Simulation summary

Q: What does HSE06 give for Co2PtNiAlSi [I212121] (-1.5% biaxial strain in the (100) plane)?
A: The computed band gap is 0.00 eV.

Task: estimate the WC result for La2Zn2GeSn [P-6m2].
Answer: computed band gap 0.00 eV

Task: estimate the B3PW91 result for Pb₂GeSiO₈ [C2/m, no. 12] (using the Sn₂GeSiO₈ cell parameters) (remark: doubtful: a control may not isolate what it is meant to, or may not be quite as described).
Answer: computed band gap 2.73 eV

Q: What does HSE06 give for NbTaRu₂N₄ [P3m1, no. 156] (using the Ti₂TaNbN₄ cell parameters)?
A: The computed band gap is 0.00 eV.

Q: What does HSE06 give for CuCo₃Ca₂ [R3̄m, no. 166] (using the Ca₂Co₃Au cell parameters)?
A: The computed band gap is 0.00 eV.

Task: estimate the TM result for ordered Ba₀.₂Ca₀.₈Te [C2/m, no. 12].
Answer: computed band gap 1.47 eV

Q: What does HSE03 give for ZrCaN₂ [R3̄m, no. 166]?
A: The computed band gap is 1.22 eV.

Task: estimate the MN12-SX result for Ca₂SrBaO₂Te₂ [P3m1, no. 156].
Answer: computed band gap 2.28 eV

Task: estimate the HSE06 result for Hg₆SeTe₅ [P3m1, no. 156] (using the Cd₆SeTe₅ cell parameters).
Answer: computed band gap 0.00 eV

Task: estimate the AM05 result for LiAgAl2Se4 [I-42m] (+1.8% shear strain between [110] and [001]).
Answer: computed band gap 1.54 eV

Q: What does HSE06+D3 give for γ-GaSe [R3m, no. 160]?
A: The computed band gap is 1.90 eV.
Measurements on it find a band gap of 2.1 eV (Photoluminescence).

Task: estimate the HSE06 result for Pb2Cd2S3Te [Pm] (+3% uniaxial strain along [010]).
Answer: computed band gap 1.77 eV

Task: estimate the rev-vdW-DF2 result for HfSe₂ [R3̄m, no. 166] ((0001) biaxial strain, ε = +3%) (remark: doubtful: two programs disagree under rev-vdW-DF2).
Answer: computed band gap 0.58 eV
Measurements on unstrained HfSe2 (phase not stated) find a band gap of 1.13 eV (single crystal, 298 K, indirect, E perpendicular to c, optical transmission).

Q: What does LDA give for CuPtSb₂ [P3̄m1, no. 164]?
A: The computed band gap is 0.00 eV.

Q: What does r²SCAN-L give for Ga₄SrO₇ [C2/c, no. 15] (uniaxially strained by +0.8% along [001])?
A: The computed band gap is 2.80 eV.

Task: estimate the BLYP result for SnTi₂PbO₆ [Amm2, no. 38].
Answer: computed band gap 1.78 eV

Q: What does HSE06 give for In4Al3As2Sb5 [R3m] (+3% uniaxial strain along [0001], other dimensions held)?
A: The computed band gap is 0.00 eV.

Task: estimate the PBEsol+DMFT result for CuNi₂Y₃ [P4/mmm, no. 123].
Answer: computed band gap 0.00 eV

Q: What does HSE06+D3(BJ) give for ordered Zr₀.₅Ti₀.₅S₂ [P2/m, no. 10]?
A: The computed band gap is 0.71 eV.

Task: estimate the WC result for BiK₂CsF₆ [R3, no. 146] (at 3 GPa).
Answer: computed band gap 4.87 eV

Q: What does PBEsol+D3(BJ) give for CaSnS3 [Pnma]?
A: The computed band gap is 0.85 eV.
Experimentally, CaSnS3 (orthorhombic, Pnma) has a band gap of 1.72 eV (film).

Q: What does HSE06 give for PdV₂BaO₈ [P3̄, no. 147] ((112̄0) biaxial strain, ε = -1%)?
A: The computed band gap is 3.32 eV.

Q: What does r²SCAN give for wurtzite CdO (uniaxially strained by +2% along [11̄00])?
A: The computed band gap is 0.15 eV.
In the lab, unstrained CdO (Fm-3m) shows an optical gap of 2.5 eV (direct).

Task: estimate the rVV10 result for GaLaO₂S [P4mm, no. 99].
Answer: computed band gap 1.06 eV

Q: What does HSE06+D3 give for H [P63/mmc]?
A: The computed band gap is 9.73 eV.
Experimentally, H2 (solid, P63/mmc) has a band gap of 15.0 eV (solid molecular hydrogen).

Q: What does HISS give for Pt₄MoV [Pmmm, no. 47]?
A: The computed band gap is 0.00 eV.

Q: What does MN12-SX give for InS [R3̄m, no. 166]?
A: The computed band gap is 1.22 eV.
Measurements on InS (β, orthorhombic, Pnnm) find a band gap of 2.07 eV (indirect).

Task: estimate the HSE06 result for SnGe₂O₆ [Ima2, no. 46].
Answer: computed band gap 4.17 eV

Q: What does HISS give for AlCoIrZr [F4̄3m, no. 216] ((001) biaxial strain, ε = +2.4%)?
A: The computed band gap is 0.00 eV.

Q: What does DD-RSH-CAM give for ScCaKF₆ [P6̄, no. 174]?
A: The computed band gap is 12.92 eV.

Task: estimate the HSE06 result for Rb3Cr3Te5S [Cm].
Answer: computed band gap 0.93 eV

Q: What does r²SCAN+SOC give for AlIn₅P₆ [P3m1, no. 156] (using the In₅AlAs₆ cell parameters)?
A: The computed band gap is 0.73 eV.